SnGeAs₂ [I4̄2d] was studied in optB86b-vdW (remark: doubtful: it includes the strain energy of another functional's geometry), where its energy of formation equals 0.14 eV per atom.
Within DFT-r2SCAN, CaCuTeF [P4/nmm] (+1.5% equibiaxial strain in (001), other strain components zero) is found to have a computed band gap of 2.11 eV.
Within SCAN, hexagonal Fe₃Sn is found to have a volume of 14.0 Å³ per atom. Experiment gives it a volume of 13.98 Å³/atom (diffraction).
Within DFT-r2SCAN, Fe₅Ga [C2/m] (+2.4% uniaxial deformation along [010]) (remark: without LO-TO splitting) is found to have a top optical phonon of 316 cm⁻¹.
Within DFT-HSE06, Ba₂GaNbO₆ [Fm3̄m] (-1.5% (111) biaxial strain) is found to have a computed band gap of 4.83 eV.
Within r²SCAN+rVV10, Hf₂ZrTi₃N₆ [C2/m] is found to have a volume of 10.6 Å³ per atom.
TiNi₆P₄ [P6̄m2] was studied in DFT-HSE06, where its computed band gap equals 0.00 eV.
Within DFT-PBEsol, Pd₂AgSn [P4/mmm] (in the Au₂AgSn lattice) (remark: doubtful) is found to have a mean Fermi velocity of 6.842 10⁵ m/s.
Cd2PbS2Te [Imm2] was studied in TPSS (remark: doubtful: it relaxed to a cell whose proportions differ from the given one's by over 8%), where its volume equals 30.1 Å³ per atom.
Li₂GeTe₃ [Imm2] was studied in BLYP, where its volume equals 33.0 Å³ per atom.
Within r²SCAN+D3(BJ)-ATM, layered LiNbO₂ is found to have a static permittivity of 14.4.
Within DFT-r2SCAN, Ca₂AlGaSb₂O₁₀ [C2] is found to have a volume of 12.6 Å³ per atom.